Simulation summary

CsKPt3Se4 (C2/c) / HSE06 / calculated VBM–CBM gap 2.10 eV
BaHfSe3 (P6_3/mmc) / HSE06+D3 / calculated VBM–CBM gap 0.00 eV
Li2ZnO2 (Pbcn) / HSE06 / calculated min. direct gap 4.36 eV
K6NiCrS6 (Cm) / r²SCAN / heat of formation -1.16 eV per atom
MgAuAl (F-43m) / r²SCAN / calculated VBM–CBM gap 0.00 eV
LuCoGaO4 (R3m) / r2SCAN+U / heat of formation -2.54 eV per atom
USbS (I4/mmm) / PBE / largest local moment 2.28 μB / magnetic polarization J 0.00 T / unsigned degree of spin polarisation at EF 0.0 % / energy gain of the FM state over the most stable alternative spin configuration -13 meV per magnetic atom
NaZnPO4 (Imma) / r²SCAN / calculated min. direct gap 3.75 eV
Li2MnCrO4 (P-1) / r2SCAN+U / crystallographic density Dx 4.29 g/cm3 / E_hull (compound itself excluded from the hull) 18 meV atom⁻¹
Li11Mn5SbO18 (Cc) / r2SCAN+U / calculated VBM–CBM gap 2.63 eV
Ca2RhAg (Fm-3m) / r²SCAN / average volume per atom 21.9 A^3/atom
CsSiBr3 (R3m) / HSE06 / calculated min. direct gap 1.94 eV
Ba2AlUO6 (Fm-3m) / HSE06 / average volume per atom 13.8 A^3/atom
cubic double perovskite Ba2FeReO6 / r²SCAN / crystallographic density Dx 7.79 g/cm3 / E_hull (compound itself excluded from the hull) -20 meV atom⁻¹ / cohesive energy Ec 5.75 eV per atom / N(EF) 0.29 per eV per atom
211 MAX phase V2AlC / r²SCAN / bulk elastic modulus 186 GPa [measured: bulk modulus = 152 GPa (polycrystal, ultrasonic speeds of sound)]
K2MgSiS4 (I-4) / HSEsol / calculated VBM–CBM gap 4.55 eV
SrHgPb (P6_3mc) / PBE / crystallographic density Dx 8.67 g/cm3 / E_hull (compound itself excluded from the hull) -8 meV atom⁻¹ / cohesive energy Ec 2.05 eV per atom / N(EF) 0.21 per eV per atom
Ca3Si2B14 (I4/mmm), no spin / r²SCAN / bulk elastic modulus 141 GPa
Hg3MnSe4 (P-43m) / r²SCAN / heat of formation -0.42 eV per atom
elpasolite Cs2NaLuCl6 (Fm-3m) / HSE06 / calculated min. direct gap 6.89 eV
CIF3 (Cmce) / r2SCAN+rVV10 / average volume per atom 19.6 A^3/atom
Al2ZrTe6 (Pm) / r2SCAN+D4 / isolated-layer ionization energy IE (work function if metallic) 4.13 eV / vacuum-level shift from one side of a freestanding layer to the other 0.32 eV / calculated bulk-to-monolayer band-gap widening 0.00 eV / 2D magnetization M2D of a freestanding layer 0 μB per nm² / exfoliation energy per unit area 11.6 meV/Å²
SrBeI4 (P4/nbm) / r2SCAN+rVV10 / net magnetization 0.00 Bohr magnetons per atom
CsTmMo2O8 (Pccm) / r²SCAN (remark: 4f moments left out) / net magnetization 0.00 Bohr magnetons per atom